lead iodide (PbI2) in P4_2/mnm
functional: PBE
calculated density: 5.324 g/cm^3
average nearest-neighbor distance: 3.256 Å
length of lattice vector a: 7.692 Å
lattice constant c: 4.861 Å
average distance from the Pb site to its 6 nearest neighbors: 3.261 Å
observed: PbI2 (P-3m1): density = 6.2 g/cm³ (300 K)

Mg2Pd in P6_222
functional: PW91
remark: doubtful: it includes the strain energy of another functional's geometry
heat of formation: -0.6 eV/atom

ordered VNiSn0.25Si0.75 in P-43m, -2.4% [111] uniaxial strain
functional: MACE-MPA-0 (machine-learned potential)
mean atomic volume: 14 Å^3/atom

HfGeSiO6 in P2
functional: optB88-vdW
calculated E_gap: 4.4 eV

VO2(B) in C2/m, +4.5% shear strain between [010] and [100]
functional: PBE
density of states within about 0.4 eV of the Fermi energy: 0.418 states/eV per atom
near-EF spin polarization: 92.57 %
highest spin magnetic moment among all atomic sites: 1.173 μB
E(ε) − E(0): 4.018 meV per atom
τ_shear: 2.510 GPa

Co6PAs3 in Cmc21
functional: PBE
heat of formation: -0.2 eV/atom

Al6N3P2As in P3m1, lattice fixed to that of Ga6N3P2As
functional: TPSS
density of states within about 0.4 eV of the Fermi energy: 0.051 states/eV per atom

Cd3Zn2S3Se2 in Cm, +0.75% uniaxial strain along [001]
functional: PET-MAD-S 1.6 (machine-learned potential)
mean atomic volume: 24 Å^3/atom

PtPb3S4 in Cmmm
functional: PBEsol
heat of formation: -0.3 eV/atom

SnMoS2Se2 in P3m1
functional: LDA
remark: doubtful: it includes the strain energy of another functional's geometry
heat of formation: -0.4 eV/atom

ST12 germanium, +2.4% [110] uniaxial strain
functional: PBEsol
mean atomic volume: 21 Å^3/atom
observed: unstrained Ge (P43212): volume = 20.45 Å³/atom (diffraction)

Ga2SiO5 in Pnma, (010)-plane biaxial strain: -2%
functional: GFN1-xTB (tight binding)
E(ε) − E(0): 5.703 meV per atom
mean biaxial stress (tension positive): -3.806 GPa

1T-titanium diselenide, at 3 GPa
functional: PBE+D3(BJ)
length of lattice vector a: 3.430 Å
lattice constant c: 5.701 Å
calculated density: 5.885 g/cm^3
average nearest-neighbor distance: 2.521 Å
minimum first-shell coordination distance d_min of Se: 2.521 Å
first-shell Se bond distance (max.): 2.521 Å
observed: TiSe2 (hexagonal, P-3m1) at ambient pressure: a = 3.53 Å, density = 5.26 g/cm³

AuScO3 in C2/c
functional: PBEsol
calculated density: 7.590 g/cm^3
average nearest-neighbor distance: 2.012 Å
length of lattice vector a: 3.896 Å
lattice parameter b: 10.50 Å
lattice constant c: 6.464 Å
lattice angle β of the conventional cell: 106.4 degrees

ordered Mg0.25Hg0.75S0.75Se0.25 in Pm, (001)-plane biaxial strain: +2%
functional: PBE
remark: doubtful: the gap is so narrow that the bands may be crossed or inverted
calculated E_gap: 0.0 eV

ordered HgS0.5Te0.5 in Pmmn
functional: r2SCAN
calculated E_gap: 0.0 eV

double perovskite cesium silver indium bromide
functional: HSEsol
calculated E_gap: 1.2 eV
observed: optical gap = 2.36 eV (powder, diffuse reflectance)

ZrPtSe2Te2, sheet
functional: PBEsol
remark: doubtful
CBM depth below vacuum: 4.5 eV

Ca3PSb in Pmm2
functional: PBEsol
length of lattice vector a: 4.562 Å
lattice parameter b: 5.254 Å
lattice constant c: 7.021 Å
calculated density: 2.693 g/cm^3
average nearest-neighbor distance: 2.901 Å

ordered Mg2Ge0.5Si0.5O4 in P3m1, +1.6% [0001] uniaxial strain
functional: GLLB-SC
hole effective mass mh* harmonically averaged over directions: 7.197 m₀

cadmium germanium arsenide (CdGeAs2) in P3m1, at 2 GPa
functional: PBE
density of states within about 0.2 eV of the Fermi energy: 0.367 states/eV per atom
average Fermi velocity: 3.961 10⁵ m/s

Ta2TiVC4 in C2/m
functional: PET-MAD-S 1.6 (machine-learned potential)
mean atomic volume: 10 Å^3/atom

tantalum(V) nitride (Ta3N5) in Imm2, (001)-plane biaxial strain: +1.5%
functional: GLLB-SC
hole effective mass mh* harmonically averaged over directions: 1.341 m₀

ordered W0.5Mo0.5O3 in Pm
functional: LAK
calculated E_gap: 1.8 eV

tantalum disilicide (TaSi2) in Cmcm
functional: PBE
mean atomic volume: 15 Å^3/atom
observed: TaSi2 (P6422): volume = 14.47 Å³/atom (diffraction)

NaCl-type tin telluride, +1.6% [110] uniaxial strain
functional: LDA
mean atomic volume: 31 Å^3/atom
observed: unstrained SnTe (Fm-3m): volume = 31.55 Å³/atom (diffraction)

BiSbSTe2 in R3m, +1% biaxial strain in the (0001) plane
functional: r2SCAN+D4
mean atomic volume: 31 Å^3/atom

Ga2TeSe in R3m
functional: PBE+D3(BJ)
mean atomic volume: 27 Å^3/atom

Zr4Pb4C5Ge3 in P3m1
functional: rev-vdW-DF2
calculated density: 7.194 g/cm^3
average nearest-neighbor distance: 2.381 Å
length of lattice vector a: 3.781 Å
lattice constant c: 27.43 Å
average distance from the Zr site to its 4 nearest neighbors: 2.422 Å

4H-silver
functional: PBE+D3(BJ)
remark: doubtful: it includes the strain energy of another functional's geometry
energy relative to bcc: -29.95 meV per atom

ordered CdS0.25Se0.25Te0.5 in Pm
functional: RPBE
calculated minimum direct band gap: 0.188 eV

Cd2SeTe in P3m1
functional: RPBE
mean atomic volume: 35 Å^3/atom